{"formula": "NaTbO2", "sg": "I41/amd", "case": "+1% biaxial strain in the (001) plane, other dimensions held", "xc": "PET-OMat-S (machine-learned potential)", "remark": "without LO-TO splitting", "highest zone-center phonon frequency [cm-1]": 406}
{"formula": "tetragonal Ba2Lu2O5", "sg": "P4/mmm, #123", "xc": "MACE-MPA-0 (machine-learned potential)", "elastic constant C11 [GPa]": 139.1, "elastic constant C12 [GPa]": 149.8, "elastic constant C13 [GPa]": 57.91, "elastic constant C33 [GPa]": 127.7, "elastic constant C44 [GPa]": 40.54}
{"formula": "cubic ScZrRuPt", "sg": "F-43m, #216", "case": "biaxially strained by +1% in the (001) plane", "xc": "LDA (VWN)", "density of states within about 0.2 eV of the Fermi level [states/eV per atom]": 0.699, "mean Fermi velocity [10⁵ m/s]": 4.542}
{"formula": "tetragonal Ti2Ni", "sg": "I4/mcm, #140", "case": "with the lattice vectors of Hf2Ni", "xc": "PBEsol", "density of states within about 0.2 eV of the Fermi level [states/eV per atom]": 1.991}
{"formula": "orthorhombic MgGeO3", "sg": "Pmma, #51", "measured": "MgGeO3 (R-3): highest zone-centre phonon = 719 cm⁻¹ (powder, 293 K, Raman spectroscopy)", "xc": "PET-OMat-S+D3(BJ) (machine-learned potential)", "remark": "without LO-TO splitting", "highest zone-center phonon frequency [cm-1]": 846}
{"formula": "hexagonal CaYB4", "sg": "P6/mmm, #191", "xc": "PBEsol", "resistivity times mean free path, ρλ (in the basal plane) [10⁻¹⁶ Ω m²]": 13.32, "resistivity times mean free path, ρλ (along c) [10⁻¹⁶ Ω m²]": 75.44, "Poisson's ratio (Hill average)": 0.157, "longitudinal speed of sound in a polycrystal [km/s]": 8.937, "transverse speed of sound in a polycrystal [km/s]": 5.703, "elastic Debye temperature [K]": 816.7}
{"formula": "tetragonal CaSc2Au3", "sg": "P4/mmm, #123", "xc": "r2SCAN", "volume [Å³/atom]": 20.7}
{"formula": "triclinic MgHgSi2As3P", "sg": "P1, #1", "xc": "LDA", "volume [Å³/atom]": 22.6}